compound	space group	case	observed	theory	volume [Å³/atom]
LaY3Fe4C4	I4mm	-	-	GGA-PBEsol	14.9
strontium copper germanide SrCuGe3	#107	-	-	HSE	20.2
BaY	Cmmm	-	-	r2SCAN+D3(BJ)	42.2
sphalerite-type CdTe	-	-	volume = 34.01 Å³/atom (diffraction)	PBEsol+U	34.3
cobalt carbide Co2C	#58	-2.25% equibiaxial strain in (001)	unstrained Co2C (Pnnm): volume = 9.38 Å³/atom (diffraction)	LAK	9.0
MgLi2SiTe4	I-42m	-	-	PET-OMat-S (machine-learned potential)	30.8
rhodium gallium boride Rh2GaB2	#139	-	-	vdW-DF-C09	11.1
aluminum gallium nitride Al4GaN5	#71	-3.6% equibiaxial strain in (001)	-	PET-OMAD-S+D3(BJ) (machine-learned potential)	7.9